Calculated properties

hafnium oxide [C2/m] / r²SCANh / theoretical direct band gap: 6.668 eV [experiment: HfO2 (monoclinic, P21/c): smallest direct gap = 5.61 eV (powder, 300 K, diffuse reflectance)]